Calculated properties

* Ba3Mo2O7 (I4/mmm): DFT-HSE06 calculated min. direct gap 1.47 eV, calculated energy gap including spin-orbit interaction 1.41 eV, density 6.72 g/cm³, energy relative to the most stable decomposition products -17 meV per atom
* SrHf3N4 (R-3m), neutral N vacancy: DFT-r2SCAN net magnetic moment of the vacancy supercell relative to the pristine supercell 0.00 μ_B
* Ni7Si3 (C2/m): revTPSS formation energy from the elements -0.6 eV/atom
* BaIn2O4 (Pnma): DFT-HSE06 calculated VBM–CBM gap 3.4 eV; vs lab value: BaIn2O4 (monoclinic, P21/c): band gap = 2.8 eV (powder, diffuse reflectance)